Calculated properties

With DD-PBE0, we obtain for a neutral Se-on-S antisite (Se(S)) in Ba4SSe3 (space group R-3m) (32-site supercell) a calculated largest spacing between adjacent energy levels near the Fermi level of 3.304 eV and a calculated occupied-unoccupied gap of 3.304 eV.

With HSE, we obtain for TiO2-II (space group Pbcn) a calculated largest spacing between adjacent energy levels near the Fermi level of 4.191 eV and a calculated occupied-unoccupied gap of 4.191 eV. When TiO2 (Pbcn) is measured, the band gap is 3.18 eV (powder, nanostructure, valence-loss EELS and UV-VIS diffuse reflectance).

With rev-vdW-DF2, we obtain for Ge substituting for Ga (site 5 of 6) in Ga6AlN7 (space group R3m) (16.7% Ge) (remark: doubtful) a calculated largest spacing between adjacent energy levels near the Fermi level of 0.999 eV.

With DFT-LDA, we obtain for Al2Ga5PAs6 (space group I-4m2) a calculated largest spacing between adjacent energy levels near the Fermi level of 0.700 eV and a calculated occupied-unoccupied gap of 0.700 eV.